Calculated properties

InAlP2 in P3m1 by DFT (r2SCAN) → theoretical band gap E_g 1.79 eV; vs lab value: Al0.5In0.5P (alloy, F-43m): smallest direct gap 2.69 eV (film, 5 K)
Ga2BiSb in P-4m2 by hybrid DFT (HSE06) → theoretical band gap E_g 0.00 eV
Mg2CdZn2Te5 in R3m by PBEsol0 → theoretical minimum direct energy gap 2.759 eV
Ga4PAs3 in P-4m2 by DFT (r2SCAN) → bulk modulus B 77 GPa
Mg₃NCl₂I in Pm by DFT (r2SCAN) → lowest zone-center optical phonon frequency (negative if imaginary) 63.02 1/cm
Ru₂Al₃ in I4/mmm, +2% [100] uniaxial strain, lateral dimensions fixed by DFT (PBEsol) → N(E) within ~0.2 eV of E_F 0.279 states/eV per atom, strain energy 5.442 meV per atom, tension-positive uniaxial stress 6.366 GPa
CoNiAgCu in Pmm2 by EAM (force field) (remark: without LO-TO splitting) → highest optical phonon frequency at Γ 250 1/cm
LiLuC₂O₆ in R3̄, +2.4% [0001] uniaxial strain, lateral dimensions fixed by DFT (PBEsol) → static dielectric constant ε_0 12.8